According to r2SCAN meta-GGA, TaNiB2 (Pnma) has a shear modulus of 197 GPa and a Young's modulus (Y) of 486 GPa.
According to r2SCAN+rVV10, tetragonal ZnInGeAs3 (I-42d) has a shear modulus of 37 GPa and a Young's modulus (Y) of 93 GPa.
At the r2SCAN meta-GGA level, the (112) surface plane of tetragonal ordered Mg0.5Cd0.5Te (P-4m2) shows a r2SCAN-calculated energy of nondissociative adsorption of CH4 of -0.15 eV.
According to r2SCAN meta-GGA, the (201) surface of Zr2Cu (C2/m) has a work function Φ of 4.2 eV.
According to r2SCAN meta-GGA, MnAl2O4 spinel (Fd-3m) has an E_f of -2.9 eV per atom. Experimentally, it has a formation enthalpy of -2100 kJ/mol, or -3.11 eV/atom (298 K, thermochemical tables).
According to HSE06 hybrid DFT, LiYSiO4 (Pnma) has a computed VBM–CBM gap of 6.6 eV.
According to HSE06 hybrid DFT, a neutral S vacancy in Mg3HgS4 (I-42m) has a change in net magnetic moment per vacancy of 0.00 μ_B.
At the HSE06 hybrid DFT level, Sr2LuNbO6 double perovskite shows a computed VBM–CBM gap of 5.0 eV.
At the DFT (PBEsol) level, the (112) surface plane of CrB-type HfAl shows a work function Φ of 4.1 eV.
At the DD-r2SCANH with spin-orbit coupling level, rhombohedral Sr3Al2O6 (R-3) shows a computed VBM–CBM gap of 6.7 eV. When Sr3Al2O6 (Pa-3) is measured, the band gap is 6.3 eV.
According to r2SCAN meta-GGA, trigonal Mg3SeS2 (P-3m1) has a volume of 19 Å³/atom.
According to r2SCAN+rVV10, monoclinic CoP2 (P21/c) has an incompressibility of 180 GPa.